Computed values

According to PBEsol, CaZr2SO8 (Cmmm, orthorhombic) has a formation enthalpy of -2.45 eV per atom.

At the PET-OMat-S (machine-learned potential) level, Mg5Sn3Se8 (R-3m, rhombohedral) shows an arithmetic mean of the Voigt and Reuss shear moduli of 29.39 GPa, an aggregate Young's modulus Y (VRH) of 74.39 GPa, an elastic tensor component C11 of 88.60 GPa, an elastic tensor component C12 of 32.34 GPa, an elastic tensor component C13 of 36.48 GPa and an elastic tensor component C33 of 88.04 GPa.

At the HISS level, As3SbSe2Te4 (R3m, rhombohedral) shows a computed direct band gap of 0.515 eV.

According to HSE06, TiIrRhPb (I-4m2, tetragonal) (remark: without LO-TO splitting) has a top zone-centre optical mode of 242 cm-1.

At the PET-MAD-S 1.6 (machine-learned potential) level, LiAuP2 (C2/m, monoclinic) shows a K0 of 43 GPa.

At the r2SCAN level, VP2 (C2/m, monoclinic) shows a DOS near EF (about ±0.2 eV) of 0.131 states/eV per atom.

According to PBEsol, KAlF2Cl2 (P4/mmm, tetragonal) has a K0 of 56 GPa.

According to PBEsol, Be2Si2P3As (C2, monoclinic) has a computed direct band gap of 0.955 eV.

According to LDA, Nb4Pt (R-3m, rhombohedral) has a DOS near EF (about ±0.2 eV) of 1.080 states/eV per atom.

At the r2SCAN level, Hg3ZnSTe3 (Amm2, orthorhombic) shows a formation enthalpy of -0.26 eV per atom.

According to LDA, BaCaLi2Zn2 (P-3m1, trigonal) has a volume of 24.6 Å3/atom.

At the r2SCAN level, Ru4Ni2AlIn5 (I4/mmm, tetragonal) shows a minimum optical phonon frequency ω_min at the Γ point (imaginary modes negative) of 74.45 cm-1.

At the TM level, Ti5Al (Cmmm, orthorhombic) shows a formation enthalpy of -0.16 eV per atom.

According to PBEsol, SnCd4Se5 (I-4, tetragonal) (remark: doubtful) has a hole effective mass (harmonic mean over directions) of 4.835 m_e.

According to HSE06, half-Heusler TiPtGe (F-43m) (-1% uniaxial strain along [111]) has a computed energy band gap of 1.58 eV.

According to PBEsol, CsBa2TaO5 (Immm, orthorhombic) (on the lattice of RbBa2TaO5) has a minimum optical phonon frequency ω_min at the Γ point (imaginary modes negative) of 66.24 cm-1, a ⟨ε∞⟩ of 4.412 and a direction-averaged n(0) of 2.101.

At the PBEsol level, LaAlSe2 (Pm, monoclinic) (remark: doubtful: the gap is so narrow that the bands may be crossed or inverted) shows a computed energy band gap of 0.13 eV.

At the PBEsol level, Sc4PdPt3Zn2 (Cm, monoclinic) shows a polycrystalline longitudinal elastic wave velocity vl of 4.521 km/s, a S-wave velocity of the polycrystalline material of 2.175 km/s and a ΘD (elastic) of 279.7 K.

At the PBEsol level, HfMo3N4 (Pm-3m, cubic) shows a DOS near EF (about ±0.2 eV) of 0.731 states/eV per atom.

According to HSE06, Ti2Ru3Al (Cmmm, orthorhombic) has a computed energy band gap of 0.00 eV.

According to PET-OMat-S (machine-learned potential), Co4GaAlSn2 (Pmmm, orthorhombic) has a K0 of 143 GPa.

At the MACE-MPA-0 (machine-learned potential) level, Ta3Ir6Cu2Au (Immm, orthorhombic) shows a K0 of 271 GPa.

According to HSE06, InGa2Al2Sb5 (Cm, monoclinic) has a computed direct band gap of 1.089 eV.

At the PET-MAD-S 1.6 (machine-learned potential) level, KGa2F7 (Cmmm) shows a formation enthalpy of -2.91 eV per atom.

According to PBEsol, LaNi3Rh2 (Cmmm, orthorhombic) has a volume of 14.9 Å3/atom.

When unstrained SrFeO3 (Pm-3m) is measured, the saturation moment per atom is 0.7 μB (in a saturating field, 4 K, pulsed-field magnetization along [111]). At the r2SCAN level, perovskite SrFeO3 (+3% biaxial strain in the (110) plane, other dimensions held) shows a magnetic moment of 0.80 Bohr magnetons per atom.

At the LDA level, In2Ga2S3Te (P3m1) shows a formation enthalpy of -0.51 eV per atom.

According to PBEsol, GaAl2N2Sb (I-4m2) has a formation enthalpy of -0.35 eV per atom.

According to rev-vdW-DF2, CoBiS (Pmn2_1, orthorhombic) has a volume of 18.2 Å3/atom.

According to r2SCAN+D3(BJ), CdZnS2 (Pmn21) has a minimum optical phonon frequency ω_min at the Γ point (imaginary modes negative) of 46.82 cm-1, a ⟨ε∞⟩ of 5.501 and a direction-averaged n(0) of 2.345.

In experiments on BP (zincblende, F-43m), the band gap is 2.1 eV (300 K). At the optB88-vdW level, BP (Fm-3m, cubic) shows a computed energy band gap of 0.00 eV.

According to N12-SX, Pt3Se4S2 (C2/m, monoclinic) has a computed energy band gap of 0.70 eV.